1. tetragonal zinc carbodiimide (#122): DFT-r2SCAN volume 13.1 Å³/atom; vs measured: volume = 13.16 Å³/atom (293 K, diffraction)